First-principles data

DFT-HSE06 run on GaInAu2O4 [#164] finished: computed least direct gap = 2.70 eV
DFT-r2SCAN run on Ni3PdSi4 [P21/m], (012) surface, no spin finished: surface energy = 1.5 J/m²
DFT-r2SCAN run on Al8CoTa2 (112) [#123], without spin polarization finished: work function = 4.3 eV
DFT-r2SCAN run on ThTaC2 [Pnma] finished: density = 12.12 g/cm³, energy above competing phases = -46 meV/atom, cohesive energy = 7.88 eV/atom, states at Fermi level = 0.31 per eV per atom
Boltzmann equation in the hybrid HSE06, with In's mass set to 27 run on SnIn4O8 [#12], temperature: 300, mass of: In, mass: 27.0 finished: mean lattice thermal conductivity at 300 K by the Boltzmann equation in HSE06, with one element's mass changed = 11.36 W/(m K), lattice thermal conductivity in its best direction at 300 K by the Boltzmann equation in HSE06, with one element's mass changed = 19.68 W/(m K), lattice thermal conductivity in its worst direction at 300 K by the Boltzmann equation in HSE06, with one element's mass changed = 6.32 W/(m K), ratio of the best direction's lattice thermal conductivity to the worst's at 300 K by the Boltzmann equation in HSE06, with one element's mass changed = 3.11, mean lattice thermal conductivity with one isotope of each element at 300 K by the Boltzmann equation in HSE06, with one element's mass changed = 11.43 W/(m K), mean width of the phonons, as a share of their frequency, at 300 K by the Boltzmann equation in HSE06, with one element's mass changed = 1.47 %
G0W0 with the Bethe-Salpeter equation (from r2SCAN) run on AlS [#160] finished: energy of the lowest direct exciton by G0W0 and the Bethe-Salpeter equation = 3.36 eV, computed binding energy of the exciton that the optical gap counts = 0.51 eV
DFT-r2SCAN run on Zn3Mg2SeS4 [#36] finished: hydrostatic piezoelectric coefficient = 0.2 pC/N, least principal strain coefficient in a field along the polar axis = -2.5 pC/N, largest piezoelectric shear coefficient = 6.8 pC/N, largest coupling of a shear thickness vibration = 2.2 %, sensing figure of a clamped film = 4.2 GV/m
DFT-r2SCAN run on C14 Be2Re finished: net magnetic moment = 0.0 μB per atom
optB86b-vdW run on BeGeP2 [I-42d] finished: density = 3.40 g/cm³, energy above competing phases = -30 meV/atom
r2SCAN+U run on SrV13O18 [P1] finished: density = 5.06 g/cm³, energy above competing phases = 3 meV/atom
DFT-r2SCAN run on PbTb2Te [#166], temperature: 300 finished: share of the heat-carrying phonons' scattering that is by four-phonon collisions at 300 K by the Boltzmann equation in r2SCAN = 15.3 %, free path beyond which half of the heat is carried at 300 K by the Boltzmann equation in r2SCAN = 35.0 nm
DFT-r2SCAN run on Ir4TaMg3 [#123] finished: net magnetic moment = 0.0 μB per atom
DD-RSH-CAM with spin-orbit coupling run on GaMg2CuS4 [#121] finished: computed band gap = 4.0 eV
DFT-HSE06 run on Mn3TeO6 [#148] finished: volume = 12 Å³ per atom [experimental value: volume = 12.11 Å³/atom (293 K, diffraction)]
DFT-r2SCAN run on langbeinite-type W3Mg2Cs2O12 (110) (remark: perhaps lowered by a distortion) finished: surface energy = 0.5 J/m²
DFT-r2SCAN run on Ti3MgN4 [#221] finished: shear modulus = 207 GPa, Young's modulus = 495 GPa
DFT-r2SCAN run on Ni7Gd3B2 (10-12) [#194] finished: work function = 3.5 eV
DFT-r2SCAN run on Au2Cd3 [P-3m1], (10-10) surface finished: work function = 4.0 eV
Boltzmann equation in the hybrid HSE06, with Ba's mass set to 40 run on double perovskite WNiBa2O6, temperature: 300, mass of: Ba, mass: 40.0 (remark: without scattering by spins) finished: mean lattice thermal conductivity at 300 K by the Boltzmann equation in HSE06, with one element's mass changed = 6.57 W/(m K), lattice thermal conductivity in its best direction at 300 K by the Boltzmann equation in HSE06, with one element's mass changed = 6.57 W/(m K), lattice thermal conductivity in its worst direction at 300 K by the Boltzmann equation in HSE06, with one element's mass changed = 6.57 W/(m K), ratio of the best direction's lattice thermal conductivity to the worst's at 300 K by the Boltzmann equation in HSE06, with one element's mass changed = 1.00, mean lattice thermal conductivity with one isotope of each element at 300 K by the Boltzmann equation in HSE06, with one element's mass changed = 6.63 W/(m K), lattice thermal conductivity along a at 300 K by the Boltzmann equation in HSE06, with one element's mass changed = 6.57 W/(m K)
r2SCAN+rVV10 run on InLa2Te (212) [#123] finished: surface energy = 0.8 J/m²
Boltzmann equation in r2SCAN+U, with Y's mass set to 22.2 run on Y2Mn2O7 [Fd-3m], temperature: 300, mass of: Y, mass: 22.2 (remark: without scattering by spins) finished: mean lattice thermal conductivity at 300 K by the Boltzmann equation in r2SCAN+U, with one element's mass changed = 9.27 W/(m K), lattice thermal conductivity in its best direction at 300 K by the Boltzmann equation in r2SCAN+U, with one element's mass changed = 9.27 W/(m K), lattice thermal conductivity in its worst direction at 300 K by the Boltzmann equation in r2SCAN+U, with one element's mass changed = 9.27 W/(m K), ratio of the best direction's lattice thermal conductivity to the worst's at 300 K by the Boltzmann equation in r2SCAN+U, with one element's mass changed = 1.00, mean lattice thermal conductivity with one isotope of each element at 300 K by the Boltzmann equation in r2SCAN+U, with one element's mass changed = 9.28 W/(m K), lattice thermal conductivity along a at 300 K by the Boltzmann equation in r2SCAN+U, with one element's mass changed = 9.27 W/(m K)
DFT-HSE06 run on Lu2ZrO5 [C2/c] finished: computed band gap = 5.9 eV
DFT-r2SCAN run on Ti2ScN3 [#71] finished: resistivity at 300 K of a square wire 8 nm wide in r2SCAN, with any correction for spin-orbit coupling = 25.4 μΩ cm, Drude lifetime of the electrons at 300 K in r2SCAN, with any correction for spin-orbit coupling = 6.9 fs, phonon-limited resistivity at 77 K by Ziman's formula in r2SCAN, with any correction for spin-orbit coupling = 1.29 μΩ cm, plasma energy in r2SCAN, with any correction for spin-orbit coupling = 6.08 eV, rise of the phonon-limited resistivity with temperature at 300 K in r2SCAN, with any correction for spin-orbit coupling = 0.454 % per K, ratio of the highest to the lowest resistivity by direction = 1.30
PBEsol+U, on the structure from r2SCAN+rVV10 run on SnMnTl2Se4 [#121] finished: electronic permittivity = 9.96